DFT results

* Ti2TaNi2PdGe3 (Amm2): DFT-PBEsol density 9.333 g/cm³, mean distance to the nearest neighbour 2.452 Å, lattice constant a 3.708 Å, lattice constant b 10.73 Å, lattice constant c 6.424 Å, mean distance from Pd to its 4 nearest neighbours 2.500 Å
* CsGeCl3 (P21/m): HSE06@PBE calculated band gap 4.68 eV
* chalcopyrite CuGaSe2, Mg-on-Cu substitution (MgCu), 12.5% Mg: DFT-r2SCAN lattice constant a 5.658 Å, lattice constant c 11.22 Å, mean distance from the doped site to its 4 nearest neighbours 2.558 Å, change in volume per atom 2.853 %
* Ge2Si2C (R3m): DFT-PBEsol formation energy 0.37 eV/atom
* R8 Sn (R-3): DFT-PBEsol density of states within about 0.2 eV of the Fermi level 0.215 states/eV per atom
* NaCl-type LaAs, Sn-on-As substitution (SnAs), 25% Sn: DFT-PBE (remark: doubtful) density of states within about 0.4 eV of the Fermi level 0.442 states/eV per atom
* GaAlN2 (Cm): DFT-PBE calculated widest gap near the Fermi level 2.738 eV, calculated gap between filled and empty levels 2.738 eV
* ZnFe7 (Im-3m), far pair: vdW-DF-C09 density of states within about 0.4 eV of the Fermi level 0.803 states/eV per atom, spin polarisation near the Fermi level 4.21 %, net spin moment of the cell 32.54 μB, largest spin moment on one atom 2.345 μB
* In2Ga2AlSb5 (R3m), (11-20) surface, 6.8 Å film: DFT-HSE06 calculated band gap 0.64 eV
* ZrTiO4 (C2/m), (001) surface, 14.5 Å film: DFT-PBE ionization energy 6.88 eV
* SrAg2Si2 (I4/mmm), (100) surface, 6.6 Å film: SevenNet-0 (machine-learned potential) surface energy 0.73 J/m2
* MoReS3Se (Pm), ultrathin sheet, 1 layer: r²SCAN+D3(BJ) formation energy -0.59 eV/atom
* LaSi2NbO8 (I-4m2): MACE-MPA-0 (machine-learned potential) (remark: without LO-TO splitting) highest zone-center phonon frequency 986 cm-1
* Cu2MnGeS4 (Pmn21): DFT-r2SCAN lattice constant a 7.569 Å, lattice constant b 6.466 Å, lattice constant c 6.216 Å, density 4.180 g/cm³, mean distance to the nearest neighbour 2.274 Å, mean distance from Ge to its 4 nearest neighbours 2.246 Å; vs experimental value: a = 7.616, b = 6.517, c = 6.238 Å (295 K, powder XRD, on the paper's own axes), density 4.087 g/cm³ (orthorhombic, X-ray density)
* Cu (Fm-3m), Mn on a lattice site (MnCu), 1 in 27: DFT-PBEsol lattice constant a 3.575 Å, mean distance from the doped site to its 12 nearest neighbours 2.537 Å, change in volume per atom 0.789 %
* TaNbP2 (Pmm2): DFT-PBE density of states within about 0.4 eV of the Fermi level 0.246 states/eV per atom
* BeZrB (P-6m2): DFT-PBEsol density of states within about 0.2 eV of the Fermi level 0.381 states/eV per atom, mean Fermi velocity 5.668 10⁵ m/s
* SnGeS4, neutral vacancy on the Sn sublattice (VSn) in a sheet, 24-atom cell: HSE06@PBE ionization energy 6.52 eV
* ZrN (P63/mmc), (10-10) surface, 8.2 Å film: DFT-r2SCAN density of states within about 0.2 eV of the Fermi level 0.355 states/eV per atom
* PtCoO2 delafossite, (11-20) surface, 7.1 Å film: MACE-MPA-0 (machine-learned potential) surface energy 0.97 J/m2
* HfZr (P-6m2), Ta-on-Zr substitution (TaZr), under +2% of biaxial strain in the (0001) plane, 1 in 18: DFT-PBE (remark: doubtful: it includes the strain energy of another functional's geometry) substitution energy 0.62 eV
* La8O4Se3S5 (P1): MACE-MPA-0 (machine-learned potential) bulk modulus 70 GPa
* Na2MgC2O6 (R-3), Pb-on-Na substitution (PbNa), 1 in 8: DFT-r2SCAN net spin moment of the cell 0.999 μB, largest spin moment on one atom 0.202 μB
* YGaAl2O6 (R3): MACE-MPA-0 (machine-learned potential) transverse speed of sound in a polycrystal 4.031 km/s, elastic Debye temperature 615.5 K
* SnSi2 (I4/mmm), neutral vacancy on the Sn sublattice (VSn), 27-atom cell: DFT-PBEsol (remark: doubtful) density of states within about 0.4 eV of the Fermi level 0.499 states/eV per atom
* TaWMo3P5 (P3m1), C substituting for P (site 4 of 5), 1 in 20: PET-OMat-S (machine-learned potential) substitution energy 2.16 eV
* CsCNS (Pnma), (100) surface, 12.3 Å film: DFT-r2SCAN surface energy 0.14 J/m2
* Sn3S4Se2 (P-3m1), I-on-Se substitution (ISe), 12.5% I: DFT (LDA) calculated widest gap near the Fermi level 0.553 eV, calculated gap between filled and empty levels 0.000 eV
* Lu2SO2 (Ima2): r²SCAN+D3(BJ) (remark: doubtful: it includes the strain energy of another functional's geometry) formation energy -3.34 eV/atom
* Mn2RuGe (F-43m): SevenNet-l3i5 (machine-learned potential) volume 12.9 Å³/atom
* CdHgSSe (P3m1), (11-20) surface, 8.4 Å film: SCAN ionization energy 5.90 eV
* MgZrRuGa (F-43m): PET-OMAD-S (machine-learned potential) longitudinal speed of sound in a polycrystal 4.889 km/s, transverse speed of sound in a polycrystal 2.213 km/s, elastic Debye temperature 291.5 K